Formula, Symmetry, System, measured, Method, Remark, Result
orthorhombic CsCNS, "Pnma, no. 62", under +1.2% shear between [010] and [001], -, PBEsol, -, hole conductivity effective mass (directional harmonic mean) 4.296 mₑ; ΔE vs. the undeformed cell 0.015 meV atom⁻¹; tangential stress 0.014 GPa
columbite TiO2, -, uniaxial strain ε = -2% along [010], unstrained TiO2 (P42/mnm): volume = 10.41 Å³/atom (diffraction), GFN1-xTB (tight binding), -, volume 9.1 Å3/atom
hexagonal HfZr, "P-6m2, no. 187", external pressure of 1.5 GPa, -, PBE, -, lowest optical phonon frequency at Γ (imaginary shown as negative) 84.12 1/cm
orthorhombic GaB3N2As2, "Pmm2, no. 25", -, -, LDA, doubtful: it includes the strain energy of another functional's geometry, E_form 0.12 eV atom⁻¹
tetragonal SnO2, "P42/nmc, no. 137", -, -, mBJ, -, hole conductivity effective mass (directional harmonic mean) 1.259 mₑ
monoclinic InGa5N6, "Cm, no. 8", "ε = +3% along [100], all other strain components zero", -, PBE+D3(BJ), -, m_e* 0.12 mₑ
tetragonal PbAlS2F, "P4/mmm, no. 123", -, -, PET-MAD-S 1.6 (machine-learned potential), -, elastic stiffness constant C44 58.14 GPa
monoclinic SnGe2SiS5, "Cm, no. 8", -, -, PBE, -, calculated band gap 0.64 eV